First-principles data

MgNiTh2N4 in Pmm2 by HSE12s (remark: doubtful) -> theoretical smallest direct gap 1.736 eV
MgAl2O4 spinel, +1.2% uniaxial strain parallel to [111] by LDA -> volume 9 Å³ per atom [measured: unstrained MgAl2O4 (Fd-3m): volume = 9.45 Å³/atom (diffraction)]
Ag2CrInO4 in C2/m by HSE06 (remark: not the ground state) -> maximum site-projected spin moment 2.895 μB
ScTeSe in Cm by PET-OMat-S (machine-learned potential) -> volume 28 Å³ per atom
LaGaTeSe in Pmc21 by LMBJ -> theoretical energy band gap 0.5 eV
Ti3C2N in P-3m1 by GGA-PBEsol -> ΔH_f -1.3 eV/atom
FeIn2Si in P63/mmc by r²SCAN (remark: doubtful: it relaxed to a cell whose proportions differ from the given one's by over 8%) -> elastic constant C44 6.00 GPa, maximum site-projected spin moment 2.386 μB
HfZrPt2S8 in C2/m by PET-OMat-S+D3(BJ) (machine-learned potential) -> ΔH_f -1.1 eV/atom
Ba2Ag5BiSe6 in C2/m by GGA-PBEsol -> m_h* (harmonic average over directions) 0.761 m_0, Hill-averaged shear modulus G_H 19.12 GPa, Young's modulus (Voigt–Reuss–Hill average) 51.09 GPa, maximum zone-centre vibrational frequency of the computational cell 231.8 cm^-1, Poisson's ratio (Voigt–Reuss–Hill average) 0.336, longitudinal sound speed in the polycrystalline material 3.298 km s⁻¹
Sn in P-62m by LAK -> D(E) averaged from about 0.2 eV below to about 0.2 eV above E_F 0.524 states/eV per atom
ordered Cd0.75Zn0.25Te in I-42m by HSE06 (remark: without LO-TO splitting) -> highest-frequency Γ mode without LO–TO splitting 167 cm^-1
Ag2HgPbS2Se2 in Fmm2 by MS2 (remark: doubtful: it includes the strain energy of another functional's geometry) -> ΔH_f -0.1 eV/atom
YSAt in P21/m by GGA-PBEsol -> m_h* (harmonic average over directions) 0.585 m_0, Hill-averaged shear modulus G_H 6.79 GPa, Young's modulus (Voigt–Reuss–Hill average) 17.22 GPa, Poisson's ratio (Voigt–Reuss–Hill average) 0.268, longitudinal sound speed in the polycrystalline material 2.032 km s⁻¹
ordered GaP0.4As0.6 in I-4m2 by HSE06 -> theoretical smallest direct gap 1.907 eV [measured: GaP0.4As0.6 (alloy, F-43m): band gap = 1.91 eV (300 K)]
ZrRhPdAl in F-43m by HSE06 -> theoretical energy band gap 0.0 eV
K2Li2TiSe4 in C222, on the lattice of K2Li2TiTe4 by r²SCAN -> average distance from each atom to its closest neighbor 2.722 Å, average distance from the Se site to its 3 nearest neighbors 2.598 Å
NaBaHgBi in F-43m by GGA-PBEsol -> bulk elastic modulus 28 GPa
MoO2F2 in Pmc21 by vdW-DF2 -> volume 21 Å³ per atom
RhB in P-6m2 by HSE06 -> D(E) averaged from about 0.2 eV below to about 0.2 eV above E_F 0.187 states/eV per atom, average electron speed at the Fermi level 5.326 10⁵ m/s
ordered Sc0.875Ga0.125N in P4/mmm by r²SCAN -> electron band mass 0.25 m_0
fluorite-type CoSi2 by PET-OMat-S (machine-learned potential) (remark: without LO-TO splitting) -> highest-frequency Γ mode without LO–TO splitting 342 cm^-1
CaTa2O6 in P4/mmm by MS2 (remark: doubtful) -> electron band mass 0.41 m_0
Al6ZrSn in Amm2 by GGA-PBEsol (remark: doubtful) -> D(E) averaged from about 0.2 eV below to about 0.2 eV above E_F 0.407 states/eV per atom
PbGe5 in Imm2 by LDA -> bulk elastic modulus 62 GPa
Ca2Ga2O5 in Ima2 by r²SCAN -> ΔH_f -2.6 eV/atom
Ti3Co2Cu in P4/mmm, (001) plane strained biaxially by -3% by r²SCAN -> volume 13 Å³ per atom
Sn2PtWS3Se5 in Pm by r2SCAN+rVV10 (remark: doubtful: it relaxed to a cell whose proportions differ from the given one's by over 8%) -> volume 23 Å³ per atom
A15 V3Au in Pm-3n, (001) plane strained biaxially by -2.4% by MACE-MPA-0 (machine-learned potential) -> minimum optical phonon frequency ω_min at the Γ point (imaginary modes negative) 71.30 cm^-1
Ti3MoC3N in Amm2 by WC (remark: doubtful: it includes the strain energy of another functional's geometry) -> ΔH_f -1.1 eV/atom
stannite-type Cu2HgGeS4 by GAM -> theoretical smallest direct gap 0.312 eV [measured: Cu2HgGeS4 (high-temperature orthorhombic, Pmn21): band gap = 1.6 eV]
ZrSi2C3 in Pmm2 by r²SCAN -> theoretical energy band gap 0.3 eV
MgCdO2 in R-3m by SevenNet-0 (machine-learned potential) -> volume 12 Å³ per atom